| crystal | space group | system | expt. | theory | remark | result |
|---|---|---|---|---|---|---|
| CrZn6Ga6 | C2/m | - | - | DFT-PBEsol | - | average volume per atom 15.6 Å^3/atom |
| TaNbPt | P4/nmm, No. 129 | - | - | SevenNet-l3i5 (machine-learned potential) | without LO-TO splitting | highest phonon wavenumber at q = 0 (without LO–TO splitting) 205 1/cm |
| AgAl6Sn | P4/mmm, No. 123 | same cell size and shape as AgGa6Sn | - | DFT-PBEsol | doubtful | DOS within ~0.2 eV of E_F 0.417 states/eV per atom |
| CsCl-type CuZr | - | - | - | MEAM (force field) | - | average volume per atom 17.3 Å^3/atom |
| UAs2 | P4/nmm, No. 129 | - | band gap 0 eV (a metal, no gap) | TASK | - | calculated bandgap 0.00 eV |
| VS | P63mc | - | - | PBEsol+DMFT | - | largest lasting magnetic moment of any d shell in the paramagnetic regime 2.628 μ_B; largest instantaneous d-electron local moment 2.916 μ_B |
| WCo3 | P4/mmm, No. 123 | - | - | DFT (LDA) | doubtful: it includes the strain energy of another functional's geometry | E_f 0.07 eV per atom |
| BaNbP2 | R-3m, No. 166 | - | - | SCAN+rVV10 | - | average volume per atom 22.3 Å^3/atom |